DFT results

| Compound | Symmetry | System | Method | Remark | Atomic volume [Å3/atom] | measured |
|---|---|---|---|---|---|---|
| GaAl3NAs3 | P3m1, no. 156 | - | MS1 | - | 19.7 | - |
| A15 Ti3Ir | Pm-3n, no. 223 | - | GAM | - | 15.8 | volume 15.64 Å³/atom (diffraction) |
| K2UO4 | I4/mmm, no. 139 | - | r2SCAN | - | 17.8 | volume 17.62 Å³/atom (diffraction) |
| CH7F5N6O2S | P-1, no. 2 | at 1 GPa | CHGNet 0.3.0+D3(BJ) (machine-learned potential) | doubtful: it relaxed to a cell whose proportions differ from the given one's by over 8% | 9.0 | CH7F5N6O2S (P-1) at ambient pressure: volume 10.11 Å³/atom (293 K, diffraction) |
| Nb3Ru6AlAg2 | Immm, no. 71 | - | r2SCAN | - | 15.1 | - |
| MgFe4Ga3 | R-3m, no. 166 | at 8 GPa | SevenNet-0 (machine-learned potential) | - | 12.0 | - |
| CoPd2 | Immm, no. 71 | +0.75% biaxial strain in the (001) plane | r2SCAN | - | 14.0 | - |
| Co4PtRh3 | R3m, no. 160 | at 10 GPa | PBEsol | - | 12.0 | - |
| NbWCN | P3m1, no. 156 | - | PET-MAD-S 1.6 (machine-learned potential) | - | 10.8 | - |
| TlInP2S6 | P21 | - | HSE06 | - | 27.1 | - |
| CdAlH5 | Immm | - | r2SCAN | - | 10.5 | - |
| Cu2HgSnTe4 | I-42m, no. 121 | +1.2% uniaxial strain along [001] | PET-OMat-S (machine-learned potential) | - | 31.2 | - |
| Al4SnSiTe2 | I-4, no. 82 | - | r2SCAN | - | 28.3 | - |
| zinc-blende HgTe | - | - | PBEsol | - | 34.5 | volume 33.85 Å³/atom (diffraction) |
| Zr2Au4Ga3 | C2/m | - | r2SCAN | - | 18.3 | - |
| HfAu2 | I4/mmm | at 3 GPa | r2SCAN | - | 18.0 | - |